First-principles data

Cd2Al3CrS8 [R-3m], neutral S vacancy (next to 3 Al and 1 Cd), 28-atom cell by r²SCAN -> computed largest gap near EF 0.847 eV, computed energy gap between occupied and unoccupied states 0.847 eV
monoclinic SnGe3Si2N8 [Pm, #6], Sb dopant on a Si site (site 1 of 2), 1-in-4 replacement by PBEsol -> computed largest gap near EF 1.424 eV, computed energy gap between occupied and unoccupied states 0.000 eV
tetragonal ZnCr2O4 [I4_1/amd, #141], H dopant on an O site, 1-in-16 replacement by PBE0 (remark: doubtful) -> computed largest gap near EF 2.098 eV
trigonal SbAlSe3 [P3m1, #156] by PBE+D3(BJ) -> computed largest gap near EF 0.819 eV, computed energy gap between occupied and unoccupied states 0.819 eV
Mo3SeS5, two-dimensional structure by HSE06 -> computed largest gap near EF 2.280 eV, computed energy gap between occupied and unoccupied states 2.280 eV
gamma-InSe [R3m, #160], with -0.5% equibiaxial strain applied parallel to (0001) by PBE+D3(BJ) -> computed largest gap near EF 0.380 eV, computed energy gap between occupied and unoccupied states 0.380 eV [lab value: unstrained InSe (layered bulk crystal, polytype not specified, R3m): band gap 1.35 eV (optical transmission)]
HfZrO4 [Pmn21], neutral Zr-on-Hf antisite, 24-atom cell by PBEsol -> computed largest gap near EF 3.714 eV, computed energy gap between occupied and unoccupied states 3.714 eV
In2GaN3 [P3m1], neutral N vacancy (site 5 of 6), 36-atom cell by PBEsol -> computed largest gap near EF 0.340 eV, computed energy gap between occupied and unoccupied states 0.000 eV
tetragonal HfZrSi2O8 [I-4m2, #119], Ti dopant on a Si site (site 1 of 2), 1-in-6 replacement by PBE -> computed largest gap near EF 4.263 eV, computed energy gap between occupied and unoccupied states 4.263 eV
hexagonal Mg2ZnO3 [P-6m2, #187] by LDA -> computed largest gap near EF 1.889 eV, computed energy gap between occupied and unoccupied states 1.889 eV
trigonal InGaAlN3 [P3m1, #156], neutral In-on-Ga antisite defect, -1.5% biaxial strain in the (0001) plane of the ordered structure, 24-atom supercell by PBE -> computed largest gap near EF 0.688 eV, computed energy gap between occupied and unoccupied states 0.688 eV
rhombohedral ordered Mg0.5Zn0.5O [R3m, #160], neutral O monovacancy (next to 3 Mg and 1 Zn), 28-atom simulation cell by HSE06@PBE -> computed largest gap near EF 2.652 eV, computed energy gap between occupied and unoccupied states 2.652 eV [lab value: Mg0.5Zn0.5O (alloy): band gap 4.5 eV (film)]
M'-YTaO4 [P2/c], N substituting for O (3-fold site), 6.25% N by PBE0 (remark: doubtful) -> computed largest gap near EF 3.101 eV [lab value: YTaO4 (P2/c): optical gap 5.1 eV (at an unstated temperature, from absorption and luminescence, on a powder)]
Li2Se [Immm], neutral Se vacancy, under +0.5% of biaxial strain in the (110) plane, 24-atom cell by LDA -> computed largest gap near EF 1.136 eV, computed energy gap between occupied and unoccupied states 0.965 eV
orthorhombic Na2SiO3 [Cmc2_1, #36], N dopant on an O site (4-fold site), 1-in-18 replacement by LDA -> computed largest gap near EF 3.224 eV, computed energy gap between occupied and unoccupied states 0.538 eV
Mg3Zn5O8 [Cm], Ga substituting for Zn (site 2 of 4), 1 in 10 by LDA -> computed largest gap near EF 1.576 eV, computed energy gap between occupied and unoccupied states 0.000 eV
rhombohedral MgZn5O6 [R3, #146] by PBEsol -> computed largest gap near EF 1.089 eV, computed energy gap between occupied and unoccupied states 1.089 eV
alpha-LiAlO2 [R-3m, #166], P dopant on an O site, biaxially strained by -0.75% in the (0001) plane ({111} in cubic notation), substituted fraction 1/14 by PBEsol+D3(BJ) -> computed largest gap near EF 4.149 eV, computed energy gap between occupied and unoccupied states 0.000 eV
tetragonal PbTiO3, N dopant on an O site (1-fold site), doped with 8.33% nitrogen by HSE06 -> computed largest gap near EF 2.535 eV, computed energy gap between occupied and unoccupied states 0.000 eV
t-HfO2, Zr dopant on a Hf site, 1-in-8 replacement by RPBE -> computed largest gap near EF 4.555 eV, computed energy gap between occupied and unoccupied states 4.555 eV [lab value: undoped HfO2 (monoclinic, P21/c): band gap 5.8 eV]
B2AsSb [R3m] by HSE06+D3(BJ) -> computed largest gap near EF 1.365 eV, computed energy gap between occupied and unoccupied states 1.365 eV
orthorhombic LiAuS [Fddd, #70] by HSE06 -> computed largest gap near EF 2.333 eV, computed energy gap between occupied and unoccupied states 2.333 eV
triclinic ordered SnS0.5Se1.5 [P-1, #2], neutral Se monovacancy (site 2 of 3), 24-atom simulation cell by PBE+D3(BJ) -> computed largest gap near EF 0.409 eV, computed energy gap between occupied and unoccupied states 0.409 eV
orthorhombic InAl2P3 [Imm2, #44], neutral Al-on-In antisite defect, 30-atom simulation cell by PBE+D3 -> computed largest gap near EF 1.608 eV, computed energy gap between occupied and unoccupied states 1.608 eV
orthorhombic Ge2SiN4 [Imma, #74] by PBEsol -> computed largest gap near EF 2.315 eV, computed energy gap between occupied and unoccupied states 2.315 eV
hexagonal WMoSe2Te2 [P-6m2, #187], S dopant on a Se site, 1-in-8 replacement by vdW-DF-cx -> computed largest gap near EF 0.570 eV, computed energy gap between occupied and unoccupied states 0.570 eV
monoclinic LiCrO2 [C2/m, #12] by HSE06 -> computed largest gap near EF 4.750 eV, computed energy gap between occupied and unoccupied states 4.750 eV, largest single-site spin moment (m_max) 2.870 Bohr magnetons [lab value: LiCrO2 (R-3m): ordered moment 2.68 μB (for Cr, give or take 0.13)]
In6As5Sb [P3m1] by r2SCANh -> computed largest gap near EF 0.278 eV, computed energy gap between occupied and unoccupied states 0.278 eV
AlSb [F-43m], neutral Sb vacancy, 32-atom cell by PBE -> computed largest gap near EF 0.554 eV, computed energy gap between occupied and unoccupied states 0.000 eV [lab value: undoped AlSb (sphalerite, F-43m): band gap 1.58 eV (300 K, indirect)]
GaAl5N6 [Cm] by r²SCAN -> computed largest gap near EF 4.352 eV, computed energy gap between occupied and unoccupied states 4.352 eV
cubic BaZrO3 [Pm-3m, #221] by HSEsol -> computed largest gap near EF 4.619 eV, computed energy gap between occupied and unoccupied states 4.619 eV [lab value: band gap 5.33 eV (cubic perovskite)]
ordered In0.5Ga0.5Se, two-dimensional structure by HSE06 -> computed largest gap near EF 2.177 eV, computed energy gap between occupied and unoccupied states 2.177 eV